DFT results

Li₅CaEuBi₃ intermetallic in I4mm, no. 107 by r²SCAN+rVV10 => theoretical smallest direct gap 0.22 eV
Rb₃Pd₂Sc₃Se₁₀ (rubidium palladium scandium selenide) in C2/m, no. 12, no spin by r²SCAN+rVV10 => cell volume per atom 28.2 Å³/atom
LaPb₂ intermetallic in I4₁/amd, no. 141 by r2SCAN => cell volume per atom 31.1 Å³/atom
CaYRu₂O₆ (calcium yttrium ruthenium oxide) in Amm2, no. 38 by r2SCAN => mass density 6.36 g/cm3, energy relative to competing phases 36 meV atom⁻¹, cohesive energy 5.84 eV atom⁻¹, electronic DOS g(EF) 0.17 per eV per atom
KCdAs (potassium cadmium arsenide) in P6̄m2, no. 187 by r2SCAN => formation enthalpy -0.52 eV atom⁻¹
RbNbO3 in I4/m by r2SCAN => cell volume per atom 26.8 Å³/atom; vs experiment: RbNbO3 (P-1): volume = 17.24 Å³/atom (diffraction)
Au4 P2 S6 in C2, no. 5 by optB86b-vdW => formation enthalpy -0.07 eV atom⁻¹
Rb₂Mn₃Te₄ (rubidium manganese telluride) in Ibam, no. 72 by r²SCAN+rVV10 => mass density 4.76 g/cm3, energy relative to competing phases -62 meV atom⁻¹, cohesive energy 3.36 eV atom⁻¹
KCl₃ (potassium chloride) in P2/m, no. 10 by r2SCAN => mass density 1.85 g/cm3, energy relative to competing phases 26 meV atom⁻¹, cohesive energy 2.36 eV atom⁻¹
As3 Cs3 Ni2 O10 in P1, no. 1 by r²SCAN+U => theoretical bandgap energy 3.71 eV
NiCoPt₂O₆ (nickel cobalt platinum oxide) in Cmmm, no. 65 by HSE06 => site magnetic moment (max.) 2.65 μB, μ_0M_s 0.00 T, min(E_non-FM) − EFM -1 meV per magnetic atom
La₂Be₂O₅ (lanthanum beryllium oxide) in Ima2, no. 46 by HSE06 => theoretical smallest direct gap 4.88 eV
N2 Na2 Si1 in Ibam, no. 72 by r²SCAN+rVV10 => formation enthalpy -0.81 eV atom⁻¹
La2RhSi3 in Fmmm by r2SCAN => formation enthalpy -0.98 eV atom⁻¹
Ge1 La1 Pt1 Rh1 Si1 in P4/nmm, no. 129 by r2SCAN => formation enthalpy -1.01 eV atom⁻¹
CaFe₂O₄ (calcium iron oxide) in Fd3̄m, no. 227 by r²SCAN+U => magnetization M 0.00 μB per atom
Cr₃F₇ (chromium fluoride) in P1̄, no. 2 by r²SCAN+U => site magnetic moment (max.) 2.92 μB, μ_0M_s 0.00 T, min(E_non-FM) − EFM -77 meV per magnetic atom
Ca3 Ge1 N3 in R3̄, no. 148 by r2SCAN => mass density 3.45 g/cm3, energy relative to competing phases -3 meV atom⁻¹, cohesive energy 4.49 eV atom⁻¹
ScMnCo2Si2 in P21/m by r2SCAN => magnetization M 0.00 μB per atom
RaBaZr₂O₆ (radium barium zirconium oxide) in P4/mmm, no. 123 by the study of doping limits (r²SCAN, against HSE06's band edges) => p-type doping limit above the VBM 0.90 eV, n-type doping limit below the conduction band minimum -0.59 eV
F6 P1 Rb1 in Pa3̄, no. 205 by an optimally tuned hybrid (PBE-based) => short-range HFX fraction αSR (tuned) 53.6 %, ⟨r²⟩ − ⟨r⟩² of the Wannier function used for tuning 3.18 Å²
Ti₃Nb intermetallic in Fm3̄m, no. 225 by r2SCAN => magnetization M 0.00 μB per atom
Pd2PtCu in Imma by r2SCAN => magnetization M 0.00 μB per atom
MgCo₂O₃ (magnesium cobalt oxide) in P3̄m1, no. 164 by r²SCAN+U => FM stabilisation energy with both spin configurations on a common structure -37.3 meV per magnetic atom, change in E_AFM − EFM per 1% volume expansion 1.26 meV per magnetic atom, excess volume ΔV/V of the FM configuration over the antiparallel configuration 0.38 %, ratio of local moment magnitudes in the ferromagnetic state to those in the antiferromagnetic state 1.01, relative decrease in the AFM stabilization energy for a 1% volume expansion 3.4 %, stabilisation energy of antiparallel over parallel spin order on the same fixed structure 37 meV per magnetic atom
I2 Mg2 S1 in P3m1, no. 156 by r²SCAN+D3 => mass density 3.79 g/cm3, energy relative to competing phases 173 meV atom⁻¹
As1 Cu1 Fe1 O5 in C2/c, no. 15 by r²SCAN+U => theoretical smallest direct gap 1.56 eV
Rb1 Sb1 Se2 in C2/c, no. 15 by r²SCAN+rVV10 => mass density 4.28 g/cm3, energy relative to competing phases 20 meV atom⁻¹, cohesive energy 3.06 eV atom⁻¹
AlO(OH) in Fdd2 by r2SCAN => formation enthalpy -2.46 eV atom⁻¹; vs experiment: AlO(OH) (boehmite, Cmcm): formation enthalpy = -996.4 kJ/mol (298.15 K)
CaGa₂As₂ (calcium gallium arsenide) in R3̄m, no. 166 by r²SCAN+rVV10 => K0 64 GPa
Fr1 Po2 Sb1 in R3̄m, no. 166 by r²SCAN+rVV10 => cell volume per atom 42.5 Å³/atom
LaRh2Be2 in I4/mmm by PBE => theoretical bandgap energy 0.00 eV
BaYCuS3 in Cmcm, gap: HSE06, wavelength: 589, thickness: 500 by r²SCAN with independent particles and HSE06's gap, at 589 nm => n at 589 nm (for ħω < direct Eg) 2.54, Δn at 589 nm (for hν < direct Eg) 0.084